Li(H2SeO3)(HSeO3) [Pc] was studied in vdW-DF2, where its lattice constant a equals 5.612 Å, its lattice constant b equals 8.083 Å, its lattice constant c equals 7.385 Å and its cell angle β equals 122.62 degrees. Br3In [C2/m] was studied in vdW-DF-cx, where its lattice constant a equals 6.743 Å, its lattice constant b equals 11.673 Å, its lattice constant c equals 6.748 Å and its cell angle β equals 108.88 degrees. As measured, it has a = 6.646, b = 11.641, c = 6.633 Å (diffraction, on the paper's own axes). Ge2Hf3 [P4/mbm] was studied in r2SCAN-L, where its lattice constant a equals 7.129 Å and its lattice constant c equals 3.703 Å. Experimentally, it has a = 7.06, c = 3.72 Å (U3Si2 type). NaP2S6Yb [P-1] was studied in r²SCAN, where its lattice constant a equals 6.926 Å, its lattice constant b equals 7.125 Å, its lattice constant c equals 9.169 Å, its cell angle α equals 86.97 degrees, its cell angle β equals 87.92 degrees and its cell angle γ equals 88.34 degrees. Within HSEsol, InNaTe2 [I4/mcm] is found to have a lattice constant a of 8.232 Å and a lattice constant c of 7.147 Å. Measurements on InNaTe2 (I4/mcm) find a = 8.33, c = 7.27 Å (diffraction). Ba3V2O8 [R-3m] was studied in revPBE, where its lattice constant a equals 5.933 Å and its lattice constant c equals 21.593 Å. Experiment gives it a = 5.791, c = 21.321 Å (diffraction). Within MS2, PbCl2-type S2Th is found to have a lattice constant a of 7.242 Å, a lattice constant b of 4.266 Å and a lattice constant c of 8.614 Å. Experimentally, it has a = 7.267, b = 4.273, c = 8.615 Å (diffraction, on the paper's own axes). CaC2-type LuC2 [I4/mmm] was studied in HSEsol, where its lattice constant a equals 3.537 Å and its lattice constant c equals 5.995 Å. In experiments on it, a = 3.563, c = 5.964 Å (CaC2 type, 297 K, neutron diffraction).